DFT results

## orthorhombic ordered Ta0.5Nb0.5O2 in Cmmm
DFT-PBE results
ΔE_f: -2.58 eV/atom

## cubic Eu4NiGa12 in Im-3m
PBE+U results
ΔE_f: -0.37 eV/atom

## 2H-WS2 in P63/mmc
PET-MAD-S 1.6 (machine-learned potential) results
remark: doubtful: it includes the strain energy of another functional's geometry
ΔE_f: -0.94 eV/atom
measured: formation enthalpy -259.4 kJ/mol (thermochemical tables)

## monoclinic NbFe2As12 in C2/c
DFT-PBE results
ΔE_f: -0.17 eV/atom

## monoclinic LiBaMnF6 in Cc
PBE+U results
ΔE_f: -3.38 eV/atom

## orthorhombic ordered CdS0.2Se0.6Te0.2 in Imm2
PET-OMat-S (machine-learned potential) results
ΔE_f: -0.58 eV/atom

## trigonal ordered In0.25Al0.75N in P3m1
PET-MAD-S 1.6 (machine-learned potential) results
ΔE_f: -1.18 eV/atom

## tetragonal AgHg2N in P4/mmm
MS2 results
remark: doubtful: it includes the strain energy of another functional's geometry
ΔE_f: 0.91 eV/atom

## antiperovskite MgCNi3
DFT-PBE results
ΔE_f: -0.17 eV/atom

## hexagonal Zr6CoGa2 in P-62m
revPBE results
remark: doubtful: it includes the strain energy of another functional's geometry
ΔE_f: -0.40 eV/atom

## Cu2ScGaO4 in P-3m1
DFT-PBE results
ΔE_f: -1.81 eV/atom

## hexagonal Ba2CuSe3 in P-6
SevenNet-0 (machine-learned potential) results
ΔE_f: -1.18 eV/atom

## rhombohedral BaAl2HfO6 in R32
MACE-MPA-0+D3(BJ) (machine-learned potential) results
ΔE_f: -3.10 eV/atom

## orthorhombic ScPb2AsO6 in Imm2
DFT-PBE results
ΔE_f: -1.72 eV/atom

## monoclinic Ge4TiSnO8 in P2/m
DFT-PBE results
ΔE_f: -1.55 eV/atom

## tetragonal ordered Cs0.5Rb0.5SnBr3 in P4/mmm
LAK results
remark: doubtful: it includes the strain energy of another functional's geometry
ΔE_f: -1.45 eV/atom